formula	case	method	remark	volume [Å³ per atom]	measured
hexagonal InFeO3	external pressure of 9 GPa	HSE06	not the ground state	11.3	InFeO3 (P63/mmc) at ambient pressure: volume = 11.67 Å³/atom (296 K, diffraction)